We ran r2SCAN meta-GGA on orthorhombic rubidium strontium aluminum fluoride RbSrAlF6 [Imma, No. 74] and found that its energy above hull is 24 meV/atom, its cohesive energy is 5.09 eV/atom and its density is 3.67 g/cm³. We ran r2SCAN meta-GGA on iron-57 Mössbauer spectra of triclinic Fe2Ni4Al27 intermetallic [P1, No. 1] and found that its mean isomer shift against α-iron is 0.05 mm/s. We ran r2SCAN meta-GGA on tetragonal iron nickel phosphide FeNi14P [P4/mmm, No. 123] and found that its site moments (Fe) is 3.11 μB and its site moments (P) is 0.05 μB. When hexagonal Zr3Pd2PtAl3 intermetallic [P-62m, No. 189] is calculated with r2SCAN meta-GGA, the absorption of a small sphere in water (400 to 700 nm) is 14 μm²/μm³ and the absorption of a small sphere in water (700 to 1350 nm) is 3.6 μm²/μm³. When C14H28N2O4 [P-1] is calculated with r2SCAN+rVV10, the computed least direct gap is 3.17 eV. We ran r2SCAN meta-GGA on La2Pd4AgSn3 [P-4m2] and found that its mean Bader basin volume (La) is 23.5 Å³, its mean Bader basin volume (Pd) is 22.4 Å³, its mean Bader basin volume (Ag) is 20.2 Å³ and its mean Bader basin volume (Sn) is 22.5 Å³. When Tl2ErF5 [Immm] is calculated with r2SCAN meta-GGA, the electron density of states mass is 1.0 m_e, the effective density of conduction states at 300 K is 2.7e+19 per cm³, the distance to the next conduction band is 1.34 eV, the hole mass is 2.1 m_e, the hole density of states mass is 6.0 m_e and the effective density of valence states at 300 K is 3.7e+20 per cm³. When cubic cesium lithium lutetium chloride Cs2LiLuCl6 [Fm-3m, No. 225] is calculated with r2SCAN+rVV10, the bulk modulus is 27 GPa. When orthorhombic Y2InSbO7 [Imma, No. 74] is calculated with r2SCAN meta-GGA, the energy above hull is 0.0 meV/atom, the cohesive energy is 5.77 eV/atom, the density is 6.18 g/cm³ and the formation energy with spin-orbit coupling is -2.761 eV/atom. When cubic cadmium protactinium fluoride CdPaF6 [Fm-3m, No. 225] is calculated with HSE06 hybrid DFT, the computed least direct gap is 2.85 eV. We ran r2SCAN+rVV10 shifted to the HSE06 gap on tetragonal lithium thallium aluminum selenide Li2TlAlSe4 [I-4, No. 82] and found that its refractive index at long wavelengths is 2.45, its electronic permittivity is 5.98, its refractive index at 589 nm is 2.74, its birefringence at long wavelengths is 0.013, its birefringence at 589 nm is 0.024 and its onset of direct absorption at 1 per μm is 2.45 eV. We ran r2SCAN+rVV10 on triclinic C10H8MnN14 [P-1, No. 2] and found that its electron mass (at 21° from the normal to the bc plane) is 6.0 m_e and its electron mass (at 19° from c) is 42 m_e. When monoclinic titanium indium oxide Ti6In2O [C2/m, No. 12] is calculated with r2SCAN meta-GGA, the log moment slope with log volume is 3.71 and the hydrostatic bulk modulus is 117 GPa. When C3H12BiCl3N6S3 [Cc] is calculated with r2SCAN+rVV10, the volume is 13 Å³ per atom. In experiments on it, the volume is 14.00 Å³/atom (301 K, diffraction). When monoclinic rubidium lanthanum scandium telluride Rb3La2ScTe6 [C2/m, No. 12] is calculated with r2SCAN+rVV10, the energy of formation is -1.6 eV per atom. When YAu11Ga [C2/m] is calculated with r2SCAN meta-GGA, the reflectance (450 nm) is 50 %, the reflectance (550 nm) is 63 %, the reflectance (633 nm) is 69 % and the reflectance (650 nm) is 70 %.